According to DFT-HSE06, KMgAsO4 in I-4, #82 has a volume per atom of 17.8 Å3/atom.

At the PET-OMat-S (machine-learned potential) level, Cs4Cu4Tl4BiSb3 in R3m shows a volume per atom of 35.0 Å3/atom.

At the BEEF-vdW level, MgGa in C2/m, #12 (-0.8% [001] uniaxial strain) shows a volume per atom of 19.9 Å3/atom. In the lab, unstrained MgGa (I41/a) shows a volume of 19.16 Å³/atom (diffraction).

At the SevenNet-0 (machine-learned potential) level, YSiO in R-3m, #166 shows a volume per atom of 16.9 Å3/atom.

According to DFT-HSE06, Nb3MoAl2C2 in P3m1 has a volume per atom of 14.0 Å3/atom.

At the PET-OMat-S (machine-learned potential) level, TiPd2Ag4 in C2/m, #12 (+0.5% [010] uniaxial strain) shows a volume per atom of 16.7 Å3/atom.

According to SevenNet-0 (machine-learned potential), Ba2SrHf3O9 in Cmmm, #65 has a volume per atom of 14.6 Å3/atom.

According to DFT (LDA), Hg2PoTe in P4/mmm (+2% uniaxial strain along [110]) has a volume per atom of 28.2 Å3/atom.

According to DFT-r2SCAN, In5SnSb2AsTe in P1, #1 (+1% (001) biaxial strain) has a volume per atom of 34.7 Å3/atom.

At the r2SCAN+rVV10 level, β-tin(II) selenide shows a volume per atom of 26.6 Å3/atom. As measured, SnSe (Fm-3m) has a volume of 27.27 Å³/atom (diffraction).

According to Stillinger-Weber (force field), CdZn7Te8 in R3m, #160 has a volume per atom of 29.0 Å3/atom.

According to DFT-r2SCAN, Na2ZrF6 in P-31m has a volume per atom of 13.9 Å3/atom. Measurements on Na2ZrF6 (P21/c) find a volume of 13.34 Å³/atom (diffraction).

According to DFT (LDA), CO2 in P42/mnm (at 2 GPa) has a volume per atom of 10.6 Å3/atom. In experiments on CO2 (Pa-3) at ambient pressure, the volume is 14.82 Å³/atom (150 K, diffraction).

According to PET-OMat-S (machine-learned potential), Hf2Ni3CuGa2 in P3m1 (+0.75% uniaxial strain along [0001]) has a volume per atom of 14.7 Å3/atom.

At the DFT-PBEsol level, Rh3Al in Pmmn, #59 shows a volume per atom of 13.5 Å3/atom.

According to PET-MAD-S 1.6 (machine-learned potential), rock-salt indium(III) phosphide in Fm-3m, #225 has a volume per atom of 20.7 Å3/atom. In the lab, InP (F-43m) shows a volume of 25.41 Å³/atom (diffraction).